With PET-OMat-S+D3(BJ) (machine-learned potential), we obtain for ordered Zn0.5Cd0.5In2Se4 (C2) a G_Hill of 16.67 GPa, a Young's modulus (Voigt–Reuss–Hill average) of 42.89 GPa, a Poisson's ratio from the Hill-averaged bulk and shear moduli of 0.286, a longitudinal wave velocity of the polycrystalline aggregate of 3.196 km s⁻¹, a polycrystalline transverse sound velocity of 1.749 km s⁻¹ and an elastic Debye temperature θ_D of 192.1 K.
Calculations on Ru2Co3Al5 (P-6m2) with SevenNet-0 (machine-learned potential) yield a G_Hill of 42.33 GPa, a Young's modulus (Voigt–Reuss–Hill average) of 112.8 GPa, an elastic stiffness c11 of 210.9 GPa, an elastic stiffness c12 of 121.3 GPa, an elastic stiffness c13 of 61.73 GPa and an elastic stiffness c33 of 142.1 GPa.
With MACE-MPA-0 (machine-learned potential), we obtain for La3Ga2Al2Cl (Cm) a G_Hill of 38.29 GPa and a Young's modulus (Voigt–Reuss–Hill average) of 93.46 GPa.
Calculations on beryllium selenide (Fm-3m) with DFT-r2SCAN yield a G_Hill of 69.24 GPa, a Young's modulus (Voigt–Reuss–Hill average) of 166.1 GPa, an energy relative to zinc blende of 611.0 meV atom⁻¹, a Poisson's ratio from the Hill-averaged bulk and shear moduli of 0.199 and a longitudinal wave velocity of the polycrystalline aggregate of 6.123 km s⁻¹.
Calculations on CdZn2O3 (P6_3mc) with DFT-PBEsol yield a G_Hill of 28.60 GPa, a Young's modulus (Voigt–Reuss–Hill average) of 79.73 GPa, an elastic stiffness c11 of 160.4 GPa, an elastic stiffness c12 of 100.2 GPa, an elastic stiffness c13 of 101.5 GPa and an elastic stiffness c33 of 210.6 GPa.
With PET-OMat-S (machine-learned potential), we obtain for CdCuO2 (P-4m2) a G_Hill of 30.08 GPa, a Young's modulus (Voigt–Reuss–Hill average) of 82.49 GPa, an elastic stiffness c11 of 226.8 GPa, an elastic stiffness c12 of 174.9 GPa, an elastic stiffness c13 of 75.45 GPa and an elastic stiffness c33 of 81.82 GPa.
Calculations on cadmium(II) sulfide (P6_3mc) (same cell size and shape as CdSe) with DFT-PBE yield a G_Hill of 18.01 GPa, a Young's modulus (Voigt–Reuss–Hill average) of 44.30 GPa, an elastic stiffness c11 of 53.03 GPa, an elastic stiffness c12 of 17.12 GPa and an elastic stiffness c13 of 12.23 GPa. In the lab, unstrained CdS (P63mc) shows a Young's modulus of 45 GPa and a C13 of 51 GPa. In the lab, unstrained CdS (hexagonal (6mm), P63mc) shows a C11 of 84.2 GPa (single crystal). In the lab, unstrained CdS (hexagonal, P63mc) shows a shear modulus of 15 GPa (polycrystal, 293 K) and a C12 of 58.1 GPa (single crystal, constant electric field).
With MACE-MPA-0 (machine-learned potential), we obtain for BaCdC2O6 (R-3m) (same cell size and shape as BaMgC2O6) a G_Hill of 21.44 GPa, a Young's modulus (Voigt–Reuss–Hill average) of 60.34 GPa, an elastic stiffness c11 of 185.3 GPa, an elastic stiffness c12 of 97.60 GPa, an elastic stiffness c13 of 85.59 GPa and an elastic stiffness c33 of 112.5 GPa.
Calculations on RuNi3Si4 (R3) with SevenNet-0 (machine-learned potential) yield a G_Hill of 34.19 GPa, a Young's modulus (Voigt–Reuss–Hill average) of 96.40 GPa, an elastic stiffness c11 of 219.2 GPa, an elastic stiffness c12 of 148.4 GPa, an elastic stiffness c13 of 158.1 GPa and an elastic stiffness c33 of 235.2 GPa.
With DFT-r2SCAN, we obtain for ordered GaSb0.25As0.75 (P-43m) a G_Hill of 43.26 GPa, a Young's modulus (Voigt–Reuss–Hill average) of 106.8 GPa, an elastic stiffness c11 of 107.9 GPa, an elastic stiffness c12 of 46.57 GPa and an elastic stiffness c44 of 54.51 GPa.
With PET-OMat-S (machine-learned potential), we obtain for indium(III) antimonide-I a G_Hill of 16.38 GPa, a Young's modulus (Voigt–Reuss–Hill average) of 42.89 GPa, an elastic stiffness c11 of 50.18 GPa, an elastic stiffness c12 of 31.24 GPa and an elastic stiffness c44 of 23.63 GPa. Experimentally, it has a shear modulus of 24.2 GPa (zincblende, isotropic polycrystal average), a Young's modulus of 61.9 GPa (zincblende, isotropic polycrystal average), a C11 of 67.2 GPa (ZnS type, single crystal, adiabatic), a C12 of 36.7 GPa (single crystal, 298 K, adiabatic) and a C44 of 30.2 GPa (cubic, single crystal, 298 K).
Calculations on Fe7Si4 (P-6m2) with PET-OMat-S (machine-learned potential) yield a G_Hill of 62.68 GPa, a Young's modulus (Voigt–Reuss–Hill average) of 167.8 GPa, an elastic stiffness c11 of 302.6 GPa, an elastic stiffness c12 of 152.6 GPa, an elastic stiffness c13 of 107.7 GPa and an elastic stiffness c33 of 240.2 GPa.
With DFT-PBE, we obtain for sodium lanthanum titanate (P4/mmm) (at 12 GPa) a G_Hill of 105.3 GPa, a Young's modulus (Voigt–Reuss–Hill average) of 273.8 GPa, an elastic stiffness c11 of 407.8 GPa, an elastic stiffness c12 of 117.0 GPa and an elastic stiffness c13 of 152.8 GPa.
With MACE-MPA-0 (machine-learned potential), we obtain for ordered Na0.5Li0.5BiO3 (R3) a G_Hill of 49.55 GPa, a Young's modulus (Voigt–Reuss–Hill average) of 125.0 GPa, an elastic stiffness c11 of 149.1 GPa, an elastic stiffness c12 of 53.06 GPa, an elastic stiffness c13 of 58.70 GPa and an elastic stiffness c33 of 146.2 GPa.
Calculations on manganese(II) selenide (I-4m2) with DFT-PBE yield a G_Hill of 13.12 GPa, a Young's modulus (Voigt–Reuss–Hill average) of 36.10 GPa, a largest local magnetic moment (spin contribution) of 4.017 μ_B, a Poisson's ratio from the Hill-averaged bulk and shear moduli of 0.376, a longitudinal wave velocity of the polycrystalline aggregate of 3.814 km s⁻¹ and a polycrystalline transverse sound velocity of 1.699 km s⁻¹.
With PBE+D3(BJ), we obtain for ordered GaSe0.5S0.5 (P6_3mc) a G_Hill of 20.23 GPa, a Young's modulus (Voigt–Reuss–Hill average) of 50.19 GPa, an elastic stiffness c11 of 99.91 GPa, an elastic stiffness c12 of 25.00 GPa and an elastic stiffness c13 of 9.53 GPa.